Simulation summary

Compound & Space group & System & Method & Remark & Result & measured \\
\hline
AlGa2NAs2 & Imm2 & +2.25% uniaxial strain along [100], other dimensions held & GGA-PBEsol & without LO-TO splitting & ω$_{max}$(Γ) 436 cm-1 & - \\
ordered Mg$_{0.25}$Cd$_{0.5}$Zn$_{0.25}$Te & Cm, #8 & - & PBEsol+D3 & - & hole effective mass m$_{h}$* harmonically averaged over directions 0.268 m_0; alloy formation enthalpy from the Cm parent compounds Cd$_{3}$ZnTe$_{4}$ and Mg$_{3}$ZnTe$_{4}$ 1.647 meV per atom & - \\
Al$_{3}$Ti$_{6}$CN$_{2}$ & C2/m, #12 & - & GGA-PBEsol & - & frequency of the lowest Γ-point optical mode (negative values denote imaginary frequencies) 184.0 cm-1 & - \\
VPd3 & Pm-3m & - & GGA-PBEsol & - & average DOS within approximately ±0.2 eV of the Fermi level 1.143 states/eV per atom; average band velocity magnitude at E$_{F}$ 2.231 10⁵ m/s; spin polarization near E$_{F}$ 89.91 %; arithmetic mean of the Voigt and Reuss shear moduli 98.20 GPa; E$_{Hill}$ 255.2 GPa; C11 301.0 GPa & VPd3 (I4/mmm): shear modulus = 75.5 GPa (ultrasonic sound velocities at 10 MHz) \\
Ga$_{3}$BP$_{4}$ & P-4m2, #115 & - & GGA-PBEsol & without LO-TO splitting & ω$_{max}$(Γ) 635 cm-1 & - \\
BiZr$_{2}$ & I4/mmm, #139 & in the Ti$_{2}$Bi lattice & PET-MAD-S 1.6 (machine-learned potential) & without LO-TO splitting & ω$_{max}$(Γ) 270 cm-1 & - \\
Hg$_{2}$MgS$_{3}$ & Cm, #8 & - & GGA-PBEsol & doubtful: it relaxed to a cell whose proportions differ from the given one's by over 8% & volume 24 Å^3/atom & - \\
Ti2ZrC3 & Immm & - & GGA-PBEsol & - & total EPC strength λ 0.213; 300 K electron mean free path 17.54 nm & - \\
MnSr$_{2}$O$_{3}$ & Immm, #71 & ε_[010] = +0.5%, uniaxial & r²SCAN & - & average DOS within approximately ±0.2 eV of the Fermi level 0.103 states/eV per atom; spin polarization near E$_{F}$ 5.15 %; maximum local spin moment 3.232 Bohr magnetons; ΔE vs. the undeformed cell 0.193 meV per atom; σ (uniaxial, tension positive) 0.998 GPa & - \\
Pb3Bi2Te6 & R-3m & - & rVV10 & - & enthalpy of formation -0.3 eV/atom & - \\
In3AlAs2Sb2 & Cmm2 & - & HSE & - & enthalpy of formation -0.3 eV/atom & - \\
AgPt$_{2}$Zr & I4/mmm, #139 & - & HSE & - & volume 17 Å^3/atom & - \\